- Al3Ga2InSb6 [#156], at 1 GPa: DFT-PBEsol (remark: doubtful: the gap is so narrow that the bands may be crossed or inverted) theoretical band gap 0.11 eV
- Tl2InH3F6 [C2/m]: DFT-r2SCAN mean electronic relative permittivity 2.514, long-wavelength refractive index (mean over directions) 1.586
- Li6NO5I [#216]: vdW-DF2 mean electron effective mass 0.76 electron masses
- PtCu [#51]: DFT-r2SCAN density 15.95 g/cm³, mean distance to the nearest neighbour 2.600 Å, lattice constant a 4.360 Å, lattice constant b 2.776 Å, lattice constant c 4.449 Å, mean distance from the Cu site to its 12 nearest neighbours 2.675 Å [lab value: PtCu (hongshiite, R-3m): density = 15.63 g/cm³]
- RuAlCl6 [R-3m], +2% uniaxial strain along [0001], other dimensions held: DFT (LDA) (remark: not the ground state) net magnetic moment 0.00 μB per atom
- Ca6SiGeO2 [#44], at 2 GPa: DFT-r2SCAN (remark: without LO-TO splitting) highest zone-center phonon frequency 410 cm⁻¹
- PdRb2F5 [#123], +1.2% biaxial strain in the (100) plane: MS0 density of states within about 0.2 eV of the Fermi level 0.069 states/eV per atom
- CoZn3N [#123], -1% uniaxial strain along [001]: DFT (LDA) density of states within about 0.2 eV of the Fermi level 0.471 states/eV per atom, spin polarisation near the Fermi level -0.13 %, largest spin moment on one atom 0.332 μB
- NbTa2AsP2 [#38]: DFT-PBEsol theoretical band gap 0.00 eV
- Mg2STe [#122]: DFT-r2SCAN lowest optical phonon at the zone centre (negative if imaginary) 72.72 cm⁻¹, mean lattice thermal conductivity at 300 K 8.795 W/(m K), lattice thermal conductivity across the c axis at 300 K 8.899 W/(m K), lattice thermal conductivity along the c axis at 300 K 8.587 W/(m K), mean lattice thermal conductivity at 300 K with a single isotope of each element 9.158 W/(m K)
- TaTlF6 [#166]: SevenNet-l3i5 (machine-learned potential) lowest optical phonon at the zone centre (negative if imaginary) -26.51 cm⁻¹
- TaKO3 [#221], started as Pm-3m: DFT-PBEsol theoretical smallest direct gap 2.705 eV [lab value: smallest direct gap = 4.15 eV (295 K, spectroscopic ellipsometry)]
- AgK3Br2 [#139]: DFT-PBEsol mean electron effective mass 0.49 electron masses
- PdSrGe3 [#107]: DFT-HSE06 density of states within about 0.2 eV of the Fermi level 0.322 states/eV per atom
- Si2MoVN4 [P3m1]: DFT (LDA) density of states within about 0.2 eV of the Fermi level 0.295 states/eV per atom
- Nb2Li2Se3O [#156]: DFT-HSE06 theoretical band gap 1.13 eV